Computed values

We ran LDA on Rb2PdF5 in P4/mmm, tetragonal and found that its electronic DOS in a window of about ±0.4 eV centered on the Fermi energy is 0.080 states/eV per atom.
We ran PET-OMat-S (machine-learned potential) on Ti4Pd4Zn in I4/mmm and found that its minimum optical phonon frequency ω_min at the Γ point (imaginary modes negative) is 71.23 cm⁻¹.
When HgZn3S3Se in R3m, rhombohedral is calculated with OFR2, the computed largest energy gap near the Fermi level is 0.805 eV and the computed gap between the highest occupied and lowest unoccupied levels is 0.805 eV.
When Ba2Sr2SnS5 in Cm, monoclinic is calculated with PBEsol, the hole conductivity effective mass (directional harmonic mean) is 0.436 m_0 and the median optical transition energy is 4.449 eV.
We ran HSE06 on a neutral vacant Pt site (next to 4 Mg and 8 Pt) in MgPt6Sn in P4/mmm, tetragonal (cell size N_atoms = 32) and found that its electronic DOS in a window of about ±0.4 eV centered on the Fermi energy is 0.504 states/eV per atom.
We ran PBEsol on Ti2MoGe2Si4 in C222, orthorhombic and found that its E_form is -0.56 eV per atom.
We ran r2SCAN0 on ilmenite nickel titanate in R-3, rhombohedral (remark: not the ground state) and found that its computed largest energy gap near the Fermi level is 5.361 eV, its computed gap between the highest occupied and lowest unoccupied levels is 5.361 eV and its maximum site-projected spin moment is 1.759 μB. Experiment gives NiTiO3 (R-3) an ordered moment of 2.25 μB (powder, for Ni, neutron diffraction).
When Pb3Sn2SeTe4(110) surface in I4/mmm, tetragonal (t_film = 6.3 Å) is calculated with r²SCAN, the EA is 3.37 eV.
We ran vdW-DF-C09 on V7Cr in I4/mmm, tetragonal and found that its electronic DOS in a window of about ±0.2 eV centered on the Fermi energy is 1.603 states/eV per atom.
We ran PBEsol on the (100) surface of NbNiGe in Pnma (12.5 Å film) and found that its electron work function is 4.80 eV.
We ran MACE-MPA-0 (machine-learned potential) on a Se-on-S substitution (site 2 of 3) in Pb3SnS4 in Pmn2_1, orthorhombic (1-in-16 replacement) and found that its substitution energy is -0.03 eV.
When a sheet of AuTlBr4 in C2/m (2 layers) is calculated with rVV10, the ionization potential (IP) is 6.76 eV.